DFT results

SevenNet-l3i5 (machine-learned potential) gives In3NAsSb [P3m1] (at 1.5 GPa) a volume of 25.8 Å3/atom.
PBEsol gives LuYO3 [No. 167] a volume of 13.8 Å3/atom.
MACE-MPA-0 (machine-learned potential) predicts that VTaCu6Se8 [No. 115] (biaxial ε_∥ = -2%, (001) plane) has a volume of 22.4 Å3/atom.
MEAM (force field) predicts that Ni4Co3Fe3 [No. 99] has a volume of 11.3 Å3/atom.
PBEsol predicts that Al2CuIr [No. 67] has a volume of 13.3 Å3/atom.
WC predicts that dolomite-type CdMgC2O6 has a volume of 10.3 Å3/atom. Experimentally, it has a volume of 10.30 Å³/atom (diffraction).
PBE predicts that PTaO4 [Cmmm] has a volume of 11.4 Å3/atom.
rev-vdW-DF2 gives In6Se5S [Cm] a volume of 29.3 Å3/atom.
MACE-MPA-0+D3(BJ) (machine-learned potential) gives Cd2SSe [Cm] (+1% biaxial strain in the (100) plane) a volume of 27.2 Å3/atom.
PBEsol gives AlInS3 [No. 148] a volume of 19.4 Å3/atom.
LDA gives HfSSe [No. 156] (-1.5% strain applied along the [1-100] axis) a volume of 21.7 Å3/atom.
GFN1-xTB (tight binding) predicts that As2YB3N6 [No. 156] (pressurized to 8 GPa) (remark: doubtful: it relaxed to a cell whose proportions differ from the given one's by over 8%) has a volume of 9.8 Å3/atom.
PET-OMat-S (machine-learned potential) predicts that AlPtRhFe [No. 47] (pressurized to 3 GPa) has a volume of 13.8 Å3/atom.
LDA predicts that PbSbAsO6 [P-31c] (+2.4% biaxial strain in the (0001) plane) has a volume of 13.6 Å3/atom.
PBE+D3(BJ) gives Sn2AlLiP4 [No. 82] (pressurized to 6 GPa) a volume of 20.8 Å3/atom.
PBE predicts that In5PAs2Sb2 [No. 160] has a volume of 31.9 Å3/atom.
SevenNet-0 (machine-learned potential) predicts that Pb3SSe2 [No. 71] (biaxial ε_∥ = +2.4%, (001) plane) has a volume of 29.9 Å3/atom.
PET-OMat-S (machine-learned potential) predicts that NiTmSb [No. 216] has a volume of 20.7 Å3/atom. In the lab, NiTmSb (F-43m) shows a volume of 20.26 Å³/atom (diffraction).
GFN1-xTB (tight binding) predicts that TiO2-II [Pbcn] (+1.5% biaxial strain in the (100) plane) has a volume of 9.3 Å3/atom. Measurements on unstrained TiO2 (P42/mnm) find a volume of 10.41 Å³/atom (diffraction).
PBEsol gives VWN2 [P-6m2] a volume of 9.3 Å3/atom.
LDA predicts that SnGe2S3 [No. 8] has a volume of 20.6 Å3/atom.
PET-OMat-S (machine-learned potential) predicts that D022 Al3Mo has a volume of 15.2 Å3/atom. Experimentally, Al3Mo (Cm) has a volume of 15.11 Å³/atom (diffraction).
PET-OMAD-S+D3(BJ) (machine-learned potential) gives ZnMg3S4 [No. 221] a volume of 16.4 Å3/atom.
PBE+U gives FeY2BaO5 [No. 127] a volume of 14.1 Å3/atom.